First-principles data

1. LaCuSe2 (P21/c, No. 14): DFT (r2SCAN) volume 23.4 Å³/atom [experiment: volume 23.06 Å³/atom (diffraction)]
2. KCaI3 (R-3c): r2SCAN+rVV10 volume 42.5 Å³/atom
3. Cs3SbSe4 (R3c, No. 161): r2SCAN+rVV10 volume 39.7 Å³/atom
4. Pb3(CN2)S2 (C2/m, No. 12): r2SCAN+rVV10 volume 22.1 Å³/atom
5. Sc2BiSb (R-3m, No. 166): DFT (r2SCAN) volume 26.3 Å³/atom
6. IrBe2Zn (Fm-3m, No. 225): DFT (r2SCAN) volume 10.8 Å³/atom
7. SrAuAl (Imm2, No. 44): DFT (r2SCAN) volume 24.5 Å³/atom
8. Na2SrTa2O7 (I4/mmm): DFT (r2SCAN) volume 13.1 Å³/atom